Relaxed structures from a DFT study of Cd on Ge's site in GeSi (F-43m)

They can include metastable forms and reference structures, such as a clean host or a free molecule. Learned potentials proposed many of the starting structures, and made any amorphous part.

A periodic cell (CdGe26Si27, charge -2), relaxed in DD-RSH-CAM:
54
Lattice="-8.3202 0 8.3202 0 8.3202 8.3202 -8.3202 8.3202 0" pbc="T T T"
Si -6.938 6.943 4.134
Si -9.712 9.718 4.15
Si -4.161 4.179 4.158
Ge -5.553 5.563 5.549
Ge -8.323 8.318 5.538
Ge -2.768 2.785 5.551
Si -6.928 4.15 6.928
Si -9.707 6.934 6.933
Si -4.138 6.94 6.936
Si -12.49 9.718 6.928
Si -6.932 9.71 6.933
Si -9.703 12.511 6.938
Ge -8.319 5.533 8.32
Ge -11.101 8.318 8.318
Ge -5.538 8.317 8.323
Ge -13.861 11.092 8.35
Ge -8.32 11.099 8.32
Cd -8.318 16.615 8.326
Ge -11.097 13.859 8.357
Si -9.711 4.15 9.712
Si -12.505 6.943 9.702
Si -6.931 6.933 9.709
Si -15.235 9.742 9.725
Si -9.706 9.711 9.708
Si -4.15 9.718 9.713
Si -12.482 12.474 9.693
Si -6.94 12.515 9.701
Si -9.755 15.232 9.752
Ge -11.09 5.562 11.087
Ge -8.316 8.317 11.103
Ge -13.874 8.358 11.086
Ge -16.611 11.091 11.099
Ge -11.098 11.088 11.105
Ge -5.554 11.105 11.086
Ge -13.865 13.849 11.096
Ge -8.359 13.864 11.095
Ge -11.111 16.613 11.112
Si -9.703 6.94 12.503
Si -12.478 9.682 12.483
Si -6.927 9.718 12.491
Si -15.27 12.475 12.477
Si -9.685 12.473 12.487
Si -12.479 15.257 12.483
Ge -11.084 8.355 13.876
Ge -13.857 11.088 13.861
Ge -8.348 11.087 13.866
Ge -11.092 13.847 13.867
Ge -16.603 13.861 13.865
Ge -13.85 16.613 13.851
Si -9.72 9.734 15.24
Si -15.21 15.234 15.208
Si -12.473 12.473 15.273
Ge -11.094 11.088 16.611
Ge -13.865 13.862 16.602
